Task: estimate the SevenNet-l3i5 (machine-learned potential) result for Ti2TaSn (space group P42/mmc).
Answer: cell volume per atom 18 A^3/atom

Q: What does DFT-PBEsol give for hexagonal CuLa3Se7Sn (space group P6_3)?
A: The cell volume per atom is 25 A^3/atom.

Q: What does SevenNet-l3i5 (machine-learned potential) give for trigonal P2Pb3Se6 (space group P-3) (-2% uniaxial strain along [1-100])?
A: The cell volume per atom is 30 A^3/atom.

Q: What does DFT (LDA) give for tetragonal BaIrPb (space group P4/nmm)?
A: The cell volume per atom is 27 A^3/atom.

Q: What does HISS give for tetragonal NbPd8Ti (space group P4/m) (at 4 GPa)?
A: The cell volume per atom is 15 A^3/atom.

Task: estimate the DFT-r2SCAN result for Cu3BiS4 (space group P-43m).
Answer: cell volume per atom 20 A^3/atom

Q: What does DFT-PBEsol give for triclinic CsGeS5Ta (space group P-1)?
A: The cell volume per atom is 26 A^3/atom.

Q: What does DFT-HSE06 give for 3C-Ag (+0.75% biaxial strain in the (110) plane)?
A: The cell volume per atom is 18 A^3/atom.
When unstrained Ag (Fm-3m) is measured, the volume is 17.05 Å³/atom (293 K, diffraction).

Q: What does rev-vdW-DF2 give for HfSnTe4 (space group P-3m1) (at 2 GPa)?
A: The cell volume per atom is 29 A^3/atom.

Q: What does DFT-r2SCAN give for Ba2PbZr3O9 (space group C2) (+2.4% biaxial strain in the (100) plane)?
A: The cell volume per atom is 15 A^3/atom.

Task: estimate the DFT-r2SCAN result for MnFe6Co (space group Pmm2).
Answer: cell volume per atom 12 A^3/atom

Task: estimate the r2SCAN+rVV10 result for trigonal Ba3CoCu2La6 (space group P-31m) (P-31m order with 67% unlike pairs).
Answer: cell volume per atom 38 A^3/atom